[r2SCAN and r2SCAN+rVV10] orthorhombic HgMgTe2 in No. 31: refractive index for polarisation parallel to the a-axis = 2.887, refractive index for light polarized along the b axis = 2.750, n (E ∥ c) = 2.759
[r²SCAN] BaB4O7 in Pmn21: refractive index for polarisation parallel to the a-axis = 1.777, refractive index for light polarized along the b axis = 1.779, n (E ∥ c) = 1.777 [expt.: BaB4O7 (P21/c): refractive index 1.666 (powder, at 589 nm, greatest principal value, grain immersion in white light), refractive index 1.594 (powder, at 589 nm, least principal value, grain immersion in white light)]
[r²SCAN] tetragonal SnCaO2S in No. 99: ordinary refractive index = 2.050, n (E ∥ c) = 2.221
[r²SCAN] tetragonal BaSeS2 in No. 113: ordinary refractive index = 2.531, n (E ∥ c) = 2.466
[r2SCAN and r2SCAN+rVV10] orthorhombic Bi2MgBa2 in No. 36: refractive index for polarisation parallel to the a-axis = 3.223, refractive index for light polarized along the b axis = 3.126, n (E ∥ c) = 3.175
[r²SCAN] orthorhombic CdMg2TeSe2 in No. 36: refractive index for polarisation parallel to the a-axis = 2.266, refractive index for light polarized along the b axis = 2.260, n (E ∥ c) = 2.288
[r²SCAN] tetragonal TlSb4F13 in No. 82: ordinary refractive index = 1.652, n (E ∥ c) = 1.680
[r²SCAN] Ba2MoO5 in Pna21: refractive index for polarisation parallel to the a-axis = 2.029, refractive index for light polarized along the b axis = 2.078, n (E ∥ c) = 2.103
[r²SCAN] monoclinic Bi7O5F11 in No. 5: refractive index for light polarized along the b axis = 1.916, refractive index for light polarized at θ = 84° from z and φ = 180° from x = 1.982, refractive index for light polarized at θ = 6° from z and φ = 0° from x = 2.059
[r²SCAN] WSe2 in P-6m2: ordinary refractive index = 3.790, n (E ∥ c) = 2.469 [expt.: WSe2 (P63/mmc): refractive index 3.99 (at 1550 nm, in the basal plane, spectroscopic ellipsometry), refractive index 4.5 (at 589 nm, only one index listed)]
[r2SCAN and r2SCAN+rVV10] rhombohedral Mg4Te3Se in No. 160: ordinary refractive index = 2.199, n (E ∥ c) = 2.197
[r²SCAN] hexagonal In3PO4 in No. 173: ordinary refractive index = 2.427, n (E ∥ c) = 2.912